Formula & Space group & Case & Theory & Average volume per atom [A^3/atom] & lab value \\
\hline
Fe1 O6 Ru1 Ti1 & Cmmm, No. 65 & - & r²SCAN+U & 10.5 & - \\
Np1 Pt2 Si2 & I4/mmm, No. 139 & - & r2SCAN & 17.4 & - \\
Cl2 Ho1 O2 Sc1 & P21/m, No. 11 & - & r²SCAN+rVV10 & 16.3 & - \\
Co1 O6 Sr1 Tc2 & R3, No. 146 & - & r²SCAN+U & 11.6 & - \\
Na3 Sb2 Te3 & R3, No. 146 & nonmagnetic calculation & r²SCAN+rVV10 & 34.1 & - \\
Ni2 Sb1 Te2 & P63/mmc, No. 194 & - & r2SCAN & 21.7 & volume 20.63 Å³/atom (diffraction) \\
Co1 Si1 Ta1 & Pnma, No. 62 & nonmagnetic calculation & r2SCAN & 13.0 & - \\
Na3GdCl6 & R-3 & - & PBE & 28.5 & - \\